Computed values

Formula, Symmetry, experiment, Method, Atomic volume [A^3/atom]
GdAs, Fm-3m, volume = 25.08 Å³/atom (diffraction), DFT-LDA, 23.7
Nb2K3AsSe11, "Cc, No. 9", volume = 27.76 Å³/atom (diffraction), vdW-DF-cx, 27.2